DFT results

NbW3 (Fm-3m) by r²SCAN => total magnetic moment per atom 0.00 μB per atom
Y3Pd2Au3 (P4/mmm) by r²SCAN+rVV10 => volumetric mass density 10.93 g cm⁻³, signed distance to the hull of all other phases (positive above) 33 meV atom⁻¹, atomisation energy per atom 5.06 eV atom⁻¹, electronic density of states at the Fermi level N(E_F) 0.42 per eV per atom
CrP2O7 (P2_1) by r²SCAN+U => lowest optical phonon frequency at Γ 74 cm-1
Hf2Ni(321) surface (I4/mcm), no spin by r²SCAN => surface energy 2.16 J/m^2
ScRu2Al (Fm-3m) by r²SCAN => V/N 14.7 Å^3/atom
B20 PtGa by r²SCAN => ΔH_f -0.68 eV atom⁻¹ [expt.: formation enthalpy = -114.6 kJ/mol (298 K, direct synthesis calorimetry)]
schafarzikite-type NiSb2O4 by r²SCAN+U+rVV10 => four-phonon scattering fraction for heat-carrying modes at 300 K from the Boltzmann transport equation with r2SCAN+U 23.0 %, Λ_50 (r2SCAN+U phonon BTE, 300 K) 10.8 nm
Cu2MnAl Heusler alloy (Fm-3m) by r²SCAN, quasi-harmonic to first order => r²SCAN orientation-averaged coefficient of linear thermal expansion at 300 K 14.41 10⁻⁶/K, mean linear CTE (300–1000 K, r2SCAN) 15.3 10⁻⁶/K, thermodynamic Gruneisen parameter γ_th at T = 300 K from the r2SCAN meta-GGA 1.84, α_V B_T (300 K, r²SCAN) 5.49 MPa/K